Simulation summary

formula  symmetry  case  functional  remark  result  experiment
wurtzite zinc(II) sulfide  P6$_{3}$mc  -1.5% uniaxial strain along [1-100]  DFT (PBEsol)  -  average volume per atom 19.1 Å³/atom  unstrained ZnS (P63mc): volume = 19.81 Å³/atom (diffraction)
rhombohedral CdGe$_{2}$As$_{2}$  R$\bar{3}$m  -  r2SCAN+rVV10+SOC  -  heat of formation 0.02 eV per atom  -
tetragonal In$_{2}$AgSrGe  I4mm  -  r2SCAN meta-GGA  -  volumetric mass density 6.650 g/cm³; mean nearest-neighbour distance 2.837 Å; lattice constant a 4.537 Å; cell length c 12.07 Å; Ag-site bond length averaged over the 5 nearest neighbours 2.767 Å  -
monoclinic Cd$_{3}$Mg$_{2}$Se$_{5}$  Cm  -  r2SCAN meta-GGA  -  average volume per atom 27.8 Å³/atom  -
Sc3In3Ga2N8  P2/m  +2.4% biaxial strain in the (010) plane, other dimensions held  r2SCAN meta-GGA  without LO-TO splitting  ω$_{max}$(Γ) 608 cm^-1  -
tetragonal Ag$_{4}$Cl$_{3}$Br  I$\bar{4}$2m  -0.75% uniaxial strain along [001]  r2SCAN meta-GGA  -  lattice constant a 6.072 Å; cell length c 12.01 Å; volumetric mass density 4.632 g/cm³; mean nearest-neighbour distance 2.607 Å; shortest Ag–X distance (X in the first shell) 2.592 Å; first-shell Ag bond distance (max.) 2.701 Å  -
NbZrTa2Ge2  I4mm  -  PET-MAD-S 1.6 (machine-learned potential)  -  heat of formation -0.56 eV per atom  -
cubic N$_{2}$H$_{8}$AtCl  F$\bar{4}$3m  at 3 GPa  HSE06+BSE  -  n$_{BSE}$(589 nm) 2.005  -
orthorhombic Ga$_{2}$Co$_{3}$Ge  Cmmm  -  DFT (PBEsol)  -  DOS within ~0.2 eV of E$_{F}$ 0.486 states/eV per atom; spin polarization near the Fermi level 37.29 %; Voigt–Reuss–Hill shear modulus 71.19 GPa; modulus of elasticity (Hill average) 190.1 GPa; maximum spin magnetic moment on a single atom 0.536 μB; ν$_{VRH}$ 0.335  -
Mg2CdHgTe4  P3m1  -2% biaxial strain in the (0001) plane  SevenNet-l3i5+D3(BJ) (machine-learned potential)  without LO-TO splitting  ω$_{max}$(Γ) 252 cm^-1  -
sodalite-type zinc monoxide  -  -  DFT (PBEsol)  without LO-TO splitting  ω$_{max}$(Γ) 644 cm^-1  ZnO (P63mc): highest zone-centre phonon = 551.7 cm⁻¹ (single crystal, 10 K, inelastic neutron scattering)
monoclinic bismuth thiobromide  P2$_{1}$/m  +1.6% biaxial strain in the (100) plane  evGW@r2SCAN  -  calculated smallest direct gap 3.094 eV  BiSBr (Pnma): smallest direct gap = 2.25 eV (nanostructure, optical absorption)
Ag3InSb2  I4/mmm  -  HSE06 hybrid DFT  -  lowest optical-branch frequency at the BZ center (negative for an imaginary mode) -41.55 cm^-1  -
rhombohedral TlLi$_{2}$AsI$_{6}$  R$\bar{3}$  -  GW (G₀W₀@HSE06)  -  calculated smallest direct gap 3.219 eV  -
monoclinic Zn$_{4}$PbS$_{3}$Se$_{2}$  C2/m  -  PET-MAD-S 1.6 (machine-learned potential)  -  heat of formation -0.62 eV per atom  -
monoclinic Cd$_{2}$MgAsClI$_{2}$  Pm  on the lattice of MgZn2AsClI2  PET-MAD-S 1.6 (machine-learned potential)  -  lowest optical-branch frequency at the BZ center (negative for an imaginary mode) 17.45 cm^-1  -